Calculated properties

trigonal manganese(II) fluorosulfate (MnS$_2$O$_6$F$_2$) [P$\bar{3}$, no. 147] by r²SCAN+rVV10 => largest spin moment on one atom 4.437 μB
trigonal Ta$_2$SrBa$_3$O$_9$ [P$\bar{3}$m1, no. 164], C substitutional on O (6-fold site), with 11.1% carbon by r²SCAN+SOC (remark: doubtful: differences from other cells or methods may come from unequal k-meshes, smearings or other settings) => largest spin moment on one atom 0.765 μB
trigonal LaSrNaF$_6$ [P3, no. 143], neutral interstitial H, supercell of 27 atoms by TASK (remark: doubtful: differences from other cells or methods may come from unequal k-meshes, smearings or other settings) => largest spin moment on one atom 0.421 μB
monoclinic RuOsNa$_2$F$_{12}$ [C2, no. 5] by DFT-PBEsol => largest spin moment on one atom 2.087 μB, energy of mixing from NaRuF6 and NaOsF6 in the P312 structure -0.016 meV/atom
monoclinic TaVO$_4$ [P2/c, no. 13] by MS-PBEl => largest spin moment on one atom 1.844 μB
tetragonal Co$_4$LaCaAs$_4$ [P4/mmm, no. 123], (101) face, 7.4 Å thick film by DFT (r2SCAN) (remark: doubtful: the cells may be in different spin or electronic states, so their differences needn't come from the stated change) => largest spin moment on one atom 1.414 μB
MgMnIn4S8 [R3m] by DFT-PBEsol => largest spin moment on one atom 4.101 μB
tetragonal Rh$_2$MnS$_4$ [I4$_1$/amd, no. 141] by PBEsol+SOC => largest spin moment on one atom 3.910 μB, largest orbital moment on one atom, in size 0.014 μB
triclinic CuMg$_2$As$_2$O$_8$ [P$\bar{1}$, no. 2] by SOGGA => largest spin moment on one atom 0.609 μB
cubic scandium oxide, Ta substitutional on Sc (site 1 of 2), 1/16 substitution by TM => largest spin moment on one atom 0.861 μB
hexagonal iron carbodiimide (FeCN$_2$) [P6$_3$/mmc, no. 194], (11$\bar{2}$0) face, 4.6 Å thick film by hybrid DFT (HSE06) (remark: not the ground state) => largest spin moment on one atom 3.497 μB
hexagonal Gd2O3 [P-3m1] by DD-r²SCANH => largest spin moment on one atom 6.936 μB
monoclinic V$_2$CaO$_5$ [P2$_1$/m, no. 11] by MS-B86bl => largest spin moment on one atom 0.987 μB
tetragonal MnSr$_2$O$_3$Cl [P4/nmm, no. 129], (100) face, 3.9 Å thick film by r²SCAN+rVV10 (remark: doubtful: the result may have an error that comes from the set-up or the analysis) => largest spin moment on one atom 3.288 μB
orthorhombic FeGeOSe [Pca2$_1$, no. 29], freestanding sheet, layer number N = 1 by hybrid DFT (HSE06) (remark: not the ground state) => largest spin moment on one atom 3.438 μB
Ca2NiWO6 [P21/c] by DFT (LDA) => largest spin moment on one atom 1.526 μB [experiment: ordered moment 1.94 μB (for Ni, at 10 K, by neutron diffraction, on a powder)]